## ordered PbS₀.₆Se₀.₄ (I4/mmm, tetragonal), (1 1 0) facet, t_film = 12.0 Å
HSE06 hybrid DFT results
electron affinity: 2.94 eV

## Ga2SiSe (I-42d), (110) surface, 8.0 Å film
optPBE-vdW results
electron affinity: 4.21 eV

## SnBr2 (P-3m1), sheet, 4 layers
DFT-LDA results
electron affinity: 4.71 eV

## barium thorium copper selenide (Ba₂ThCu₂Se₅) (C2/m, monoclinic), (0 1 0) facet, t_film = 6.3 Å
DFT (PBEsol) results
electron affinity: 3.61 eV

## CsKC2 (Pnma), (010) surface, 8.8 Å film
HSE06 hybrid DFT results
electron affinity: 0.73 eV

## CsK2Br3 (Immm), (010) surface, 10.3 Å film
PBEsol+D3(BJ) results
electron affinity: 1.60 eV

## RbLiGeF₆ (P312, trigonal), (11-20) facet, t_film = 5.2 Å
HISS+SOC results
electron affinity: 1.99 eV

## Pb4SSe3 (P21/m), (100) surface, 8.6 Å film
DFT (PBEsol) results
electron affinity: 3.61 eV

## sodium titanium oxide (Na₂TiO₃), (001)-cut slab, thickness ≈ 8 Å
DFT (PBEsol) results
electron affinity: 1.53 eV

## TlCl (Fm-3m), (001) surface, 9.5 Å film
DFT (PBEsol) results
electron affinity: 2.88 eV

## tin(II) selenide (SnSe) (P2₁/m, monoclinic), two-dimensional (2D) nanosheet, thickness 1 layer
HSE06 hybrid DFT results
remark: doubtful: the cells may differ in a second way, such as a distortion that only some of them made, so their differences needn't come from the stated change
electron affinity: 3.17 eV
observed: SnSe (orthorhombic (GeS-type, Pnma)): electron affinity 4.03 eV ((100) face, photoemission plus optical absorption)

## thallium copper selenide (TlCu₃Se₂), (100)-cut slab, thickness ≈ 14 Å, S substituted for the outermost Se
HSE06 hybrid DFT results
electron affinity: 3.39 eV

## KNaCu2Te2 (P-3m1), (11-20) surface, 4.4 Å film
DFT (PBEsol) results
electron affinity: 2.15 eV

## Sr2Sb2Te (I4/mmm), (101) surface, 4.2 Å film
HISS results
electron affinity: 2.62 eV

## lithium scandium iodide (LiScI₄) (C2/m, monoclinic), two-dimensional (2D) nanosheet, thickness 1 layer
MS2 results
electron affinity: 4.40 eV

## In3Al2As4Sb (Imm2), (100) surface, 8.5 Å film
HSE06 hybrid DFT results
electron affinity: 3.77 eV